Calculated properties

Within PBE+D3(BJ), Mg$_2$Br$_3$I [P3m1] (uniaxially strained by +1.5% along [11$\bar{2}$0]) (remark: without LO-TO splitting) is found to have a highest Γ-point phonon frequency of 319 cm⁻¹.
Nb$_4$CoSi [P4/mcc] was studied in DFT-PBE, where its cell volume per atom equals 16.2 A^3/atom.
Heusler Ni$_2$MnSn was studied in DFT (LDA), where its D(E) averaged from about 0.2 eV below to about 0.2 eV above E$_F$ equals 0.683 states/eV per atom, its average v$_F$ equals 4.217 10⁵ m/s, its spin polarization near E$_F$ equals -29.67 % and its largest on-site spin moment equals 3.262 μ_B.
hcp Sc [P63/mmc] (+2.25% biaxial strain in the (10-10) plane) was studied in DFT (r2SCAN), where its cell volume per atom equals 25.6 A^3/atom. Experimentally, unstrained Sc (P63/mmc) has a volume of 24.97 Å³/atom (diffraction).
Within PBE+U, La$_4$CoO$_7$ [C2/m] is found to have a cell volume per atom of 15.5 A^3/atom.
Within PBEsol+D3(BJ), SiC [P3m1] is found to have a computed E$_{gap}$ of 1.63 eV. Experimentally, SiC (α (hexagonal), P63mc) has a band gap of 2.9 eV.
Within RPBE+U, wurtzite ZnTe [P63mc] (remark: without LO-TO splitting) is found to have a highest Γ-point phonon frequency of 161 cm⁻¹. Experiment gives ZnTe (F-43m) a highest zone-centre phonon of 176.8 cm⁻¹ (inelastic neutron scattering at room temperature).
La$_2$CdSiO$_6$ [P4/mmm] was studied in MACE-MPA-0 (machine-learned potential) (remark: without LO-TO splitting), where its highest Γ-point phonon frequency equals 998 cm⁻¹.